DFT results

## CoCuAl2 (P4/mmm), at 2 GPa
PBE results
remark: doubtful
average vF: 5.897 10⁵ m/s

## Zr10AlGaSi6 (P-31m)
PET-MAD-S 1.6 (machine-learned potential) results
K0: 120 GPa

## Cd4Hg2SSe5 (P3m1)
PBE results
lowest optical phonon frequency at Γ (imaginary shown as negative): 18.76 1/cm

## Na4Au2SbAs (Amm2), +1.5% biaxial strain in the (100) plane
PET-OMAD-S (machine-learned potential) results
E(ε) − E(0): 1.632 meV/atom
⟨σ∥⟩ (tension positive): 0.740 GPa

## CaMg2Bi2 (P-3m1), +1.5% uniaxial strain along [0001]
r2SCAN results
calculated band gap: 1.2 eV

## Mn2AlB2 MAB phase
PBE results
total magnetic moment per atom: 0.2 μB/atom

## delafossite AgAlO2 (R-3m)
r2SCAN results
remark: without LO-TO splitting
highest optical phonon frequency at Γ: 630 1/cm
experiment: highest zone-centre phonon 711 cm⁻¹ (3-layer polytype, powder, Raman)

## PbFe2SnO6 (R3), -1.6% uniaxial strain along [0001]
PBE+U results
total magnetic moment per atom: 0.0 μB/atom

## SiGe (P63/mmc)
LDA results
DOS within ~0.2 eV of EF: 0.365 states/eV per atom
average vF: 11.20 10⁵ m/s
Voigt–Reuss–Hill shear modulus: 31.85 GPa
VRH-averaged elastic modulus E: 84.88 GPa

## InBiGaAlSb4 (Aem2), -2% biaxial strain in the (100) plane
PET-OMat-S (machine-learned potential) results
E(ε) − E(0): 3.829 meV/atom
⟨σ∥⟩ (tension positive): -0.805 GPa

## LaYAl2O6 (Imm2), +0.5% biaxial strain in the (001) plane
PBE results
distance from O to its farthest first-shell neighbor: 1.959 Å
out-of-plane strain normal to (001): -0.271 %

## Cd2SSe (R-3m)
r2SCAN results
volume per atom: 22 A^3/atom

## Li2BiNbO6 (R3), +1% uniaxial strain along [0001]
PBEsol results
remark: doubtful
hole effective mass (harmonic mean over directions): 2.383 mₑ

## Rb2SnBr4Cl2 (I4/mmm)
LDA results
formation energy from the elements: -1.6 eV/atom

## Sr2AgTlO4 (P4/mmm)
MS2 results
DOS within ~0.2 eV of EF: 0.043 states/eV per atom

## Ba3ZrTi2O9 (P4mm), +2% biaxial strain in the (001) plane, other dimensions held
rigid-ion Morse (force field) results
remark: doubtful
E(ε) − E(0): 12.18 meV/atom
⟨σ∥⟩ (tension positive): 6.803 GPa

## Fe2Co2Pd3Ni (P2/m), -0.8% biaxial strain in the (001) plane
EAM (force field) results
volume per atom: 13 A^3/atom

## YGaAlN3 (Cm)
HSE06@PBE results
calculated band gap: 3.7 eV

## Hf3Ge3N8 (R-3m)
PBEsol results
lattice parameter a: 6.147 Å
cell parameter along the c axis: 14.89 Å
mass per unit volume: 8.847 g/cm3
average nearest-neighbor distance ⟨dNN⟩: 1.971 Å

## trirutile CoTa2O6, no spin
r2SCAN results
lattice parameter a: 4.681 Å
cell parameter along the c axis: 8.949 Å
mass per unit volume: 8.754 g/cm3
average nearest-neighbor distance ⟨dNN⟩: 1.973 Å
experiment: CoTa2O6 (P42/mnm): a = 4.738, c = 9.176 Å (295 K, neutron powder diffraction)

## Ta4SSe7 (P3m1)
PBE+D3(BJ) results
calculated band gap: 0.0 eV

## Pb3S2Se (P3m1), at 4 GPa
PBE results
volume per atom: 32 A^3/atom

## Fe2CoPtNi4 (Pmmm), +0.75% shear strain between [100] and [010]
PET-OMat-S (machine-learned potential) results
E(ε) − E(0): 0.265 meV/atom
shear stress component: 0.967 GPa

## HfZr2SiSe8 (R3m), at 4 GPa
PBEsol results
lattice parameter a: 4.868 Å
cell parameter along the c axis: 35.05 Å
mass per unit volume: 7.068 g/cm3
average nearest-neighbor distance ⟨dNN⟩: 2.622 Å
⟨dNN⟩ (Si site, 8-fold coordination): 2.759 Å

## HfZr2Ta3N6 (Pmm2)
MACE-MPA-0 (machine-learned potential) results
formation energy from the elements: -1.3 eV/atom

## Y2Pd2Pb (P4/mbm), -0.5% uniaxial strain along [001]
PBEsol results
volume per atom: 22 A^3/atom
experiment: unstrained Y2Pd2Pb (P4/mbm): volume 21.95 Å³/atom (diffraction)

## InGaAl2As2Sb2 (Pm), +2.4% biaxial strain in the (001) plane, other dimensions held
r2SCAN results
average nearest-neighbor distance ⟨dNN⟩: 2.596 Å
shortest Al–neighbor distance in the first coordination shell: 2.510 Å
distance from Al to its farthest first-shell neighbor: 2.671 Å

## LaTiAl2O6 (R32), on the lattice of LaYAl2O6
PBE results
remark: without LO-TO splitting
highest optical phonon frequency at Γ: 703 1/cm

## simple cubic Bi (Pm-3m)
PBE results
volume per atom: 35 A^3/atom
experiment: Bi (R-3m): volume 35.07 Å³/atom (78 K, diffraction)

## Ca2HfO4 (Pbam)
PBE results
volume per atom: 13 A^3/atom

## ScCu3In2O6 (C2/m), +2.4% biaxial strain in the (001) plane
MACE-MPA-0 (machine-learned potential) results
E(ε) − E(0): 7.917 meV/atom
⟨σ∥⟩ (tension positive): 3.665 GPa

## YNiBi (F-43m), on the lattice of YPdBi
SevenNet-0 (machine-learned potential) results
remark: without LO-TO splitting
highest optical phonon frequency at Γ: 129 1/cm